| Formula | Space group | Case | Functional | Remark | Result | measured |
|---|---|---|---|---|---|---|
| high quartz (silicon(IV) oxide) | - | +3% biaxial strain in the (0001) plane | PBEsol | - | calculated min. direct gap 5.686 eV | unstrained SiO2 (P42/mnm): optical gap = 8.75 eV (single crystal, 290 K, optical absorption threshold) |
| Li2ZnCdP2 | #115 | +2% uniaxial strain along [100], other dimensions held | CHGNet 0.3.0 (machine-learned potential) | without LO-TO splitting | maximum zone-center phonon frequency (no LO-TO splitting) 293 1/cm | - |